Computed values

NaLuRuH6 (F-43m) by DFT-PBEsol => heat of formation -0.53 eV/atom
Mg2LuAg (F-43m), cell parameters taken from Mg2LaAg by DFT-r2SCAN => DOS near EF (about ±0.2 eV) 0.624 states/eV per atom, avg. Fermi velocity vF 5.669 10⁵ m/s
Cs2CdS2 (Ibam), +1.6% biaxial strain in the (010) plane by DFT-PBEsol => static k value 10.4
CuGaC4N4 (P-43m) by DD-RSH-CAM => computed lowest direct band-gap energy E_dir 7.519 eV
ordered KCaI2.5Br0.5 (Amm2) by DFT-PBEsol => static k value 7.3
Cs2Na2STe (P4mm) by DFT-r2SCAN => heat of formation -1.24 eV/atom
Sc2S2Se (R-3m) by rVV10 => V/N 22.8 Å3/atom
V2MoFe (Fm-3m) by HISS => min. optical phonon freq. at Γ (imag. as negative) 240.7 cm^-1
InGaAlPTe3 (Cm) by DFT-PBEsol => V/N 28.7 Å3/atom
Sc3In2N5 (C2/m) by DFT-PBEsol (remark: without LO-TO splitting) => highest optical phonon frequency at Γ 578 cm^-1
La2Cu (I4/mcm) by DFT-r2SCAN => V/N 28.8 Å3/atom
SrMg3S4 (Cmmm) by DFT-PBEsol (remark: without LO-TO splitting) => highest optical phonon frequency at Γ 329 cm^-1
HfTi2AlC4 (Pmmm), cell parameters taken from HfZr2AlC4 by DFT-PBEsol => DOS near EF (about ±0.2 eV) 0.385 states/eV per atom
ordered LaSn0.25Ge0.75 (Cm), -3% (010) biaxial strain by PET-OMat-S (machine-learned potential) => min. optical phonon freq. at Γ (imag. as negative) 50.15 cm^-1
InGaO3 (Pcca) by DFT-PBEsol => computed lowest direct band-gap energy E_dir 1.276 eV [experimental value: InGaO3 (β-Ga2O3 type, C2/m): band gap = 3.3 eV (approximate)]
MgCdGe2P3As (P1) by DFT-PBEsol (remark: without LO-TO splitting) => highest optical phonon frequency at Γ 375 cm^-1
YZrLi2 (Fm-3m) by DFT-r2SCAN => mass density 3.605 g/cm³, average nearest-neighbour interatomic distance 3.073 angstrom, lattice parameter a 7.097 angstrom, average Li-site bond length (8 nearest neighbors) 3.073 angstrom
CdO (cadmium monoxide) (P63/m) by DFT-r2SCAN (remark: without LO-TO splitting) => highest optical phonon frequency at Γ 549 cm^-1 [experimental value: CdO (rocksalt, Fm-3m): highest zone-centre phonon = 262 cm⁻¹ (infrared measurements)]
MgZn2As2 (P-3m1) by DFT-HSE06 => min. optical phonon freq. at Γ (imag. as negative) 78.86 cm^-1
KH2SI (Pmma) by DFT-HSE06 => average electron effective mass 0.41 m0
W3Co (Pm-3n) by DFT-r2SCAN => mass density 17.21 g/cm³, average nearest-neighbour interatomic distance 2.523 angstrom, lattice parameter a 4.902 angstrom, average W-site bond length (14 nearest neighbors) 2.848 angstrom
Co2PtNiAlSi (I212121) by DFT-HSE06 => computed band gap Eg 0.00 eV
La2MgZnN (P4/mmm) by DFT-PBEsol => computed band gap Eg 0.00 eV
Cd2HgSTe2 (P3m1) by MS-PBEl => V/N 32.1 Å3/atom
CaMgZn2Al (I-4m2) by DFT-PBEsol => ρ × λ parallel to the c axis 10.68 10⁻¹⁶ Ω m²
RhPdZnAl (P4mm), external pressure of 12 GPa by DFT-HSE06 => DOS near EF (about ±0.2 eV) 0.197 states/eV per atom, avg. Fermi velocity vF 8.449 10⁵ m/s
D022 VPt3 (I4/mmm), +2% (100) biaxial strain by BEEF-vdW => V/N 15.4 Å3/atom [experimental value: unstrained VPt3 (I4/mmm): volume = 14.58 Å³/atom (diffraction)]
ordered Mg0.5Cd1.5Pd (P6/mmm), cell parameters taken from MgPd2Zn3 by HSEsol => min. optical phonon freq. at Γ (imag. as negative) -106.6 cm^-1
GaAl2P2As (P3m1), at 2 GPa by DFT-PBEsol (remark: without LO-TO splitting) => highest optical phonon frequency at Γ 444 cm^-1
TaVAl2 (P4/mmm) by WC => DOS near EF (about ±0.2 eV) 0.581 states/eV per atom, avg. Fermi velocity vF 3.333 10⁵ m/s
GaAl2N3 (P3m1), uniaxially strained by -1% along [0001] by DFT-PBEsol => computed band gap Eg 3.01 eV [experimental value: GaAl2N3 (alloy, P63mc): band gap = 4.87 eV (film, optical transmittance and reflectance)]
PbWO4 (I41/a), on the lattice of CaWO4 by DFT-r2SCAN => computed lowest direct band-gap energy E_dir 2.978 eV [experimental value: unstrained PbWO4 (I41/a): band gap = 4.7 eV (thermoluminescence and photocurrent)]